Li2AsPS6 [Cm], (100)-plane biaxial strain: +2% / r²SCAN / ΔE vs. the undeformed cell 1.524 meV/atom / ⟨σ∥⟩ (tension positive) 0.615 GPa
ferroelectric LiTaO3 / PET-MAD-S 1.6+D3(BJ) (machine-learned potential) (remark: without LO-TO splitting) / highest-frequency Γ mode without LO–TO splitting 914 cm⁻¹
rhombohedral CdSnO3, under 3 GPa / GGA-PBEsol / volume 12.7 Å³/atom
W3Mn [R-3m] / DFT-LDA (remark: doubtful) / net magnetization 0.27 Bohr magnetons per atom
Mn3NiF8 [P2/m] / GGA-PBEsol / volume 12.3 Å³/atom
ScBi2SbTe6 [R3m] / PET-MAD-S 1.6+D3(BJ) (machine-learned potential) / formation energy -0.53 eV per atom
Pt2SSe2Te [P3m1] / r²SCAN (remark: doubtful: it includes the strain energy of another functional's geometry) / formation energy 0.05 eV per atom
Cd3SiO5 [P4/nmm], (001)-plane biaxial strain: +0.5% / GGA-PBEsol / unit-cell edge length a 6.851 angstrom / unit cell dimension c 4.988 angstrom / density 6.318 g/cm^3 / average nearest-neighbor distance 1.902 angstrom / shortest bond length from Cd to its first coordination sphere 2.142 angstrom / maximum distance from Cd to its first-shell neighbors 2.477 angstrom [observed: unstrained Cd3SiO5 (P4/nmm): a = 6.835, c = 4.954 Å (X-ray diffraction)]
IrCoSi4 [R-3m], under 1.5 GPa / r²SCAN / volume 13.7 Å³/atom
TiPt2CoSi4 [Pm], ε = +1.5% along [010], all other strain components zero / GGA-PBE / theoretical bandgap energy 0.00 eV
MnTe, sheet / LDA (VWN) / theoretical bandgap energy 0.00 eV
CoP [P63/mmc] / PET-OMat-S (machine-learned potential) / formation energy -0.51 eV per atom [observed: CoP (Pnma): formation enthalpy = -125.6 kJ/mol (298 K, relative to white phosphorus)]
GaAlP2 [P-4m2] / GGA-PBEsol / speed of sound (shear waves, polycrystal) 3.893 km s⁻¹ / Debye temperature derived from elastic moduli 472.2 K
HfZrSe4 [P21/m] / HSE06@PBE / theoretical bandgap energy 1.47 eV
In2AlGaP3As [Amm2] / LAK / formation energy -0.51 eV per atom
PbSnSTe [P4/mmm] / PET-OMat-S (machine-learned potential) / elastic tensor component C44 11.21 GPa / Poisson's ratio (Hill) 0.295 / longitudinal acoustic velocity (polycrystalline average) 3.363 km s⁻¹ / speed of sound (shear waves, polycrystal) 1.814 km s⁻¹ / Debye temperature derived from elastic moduli 193.3 K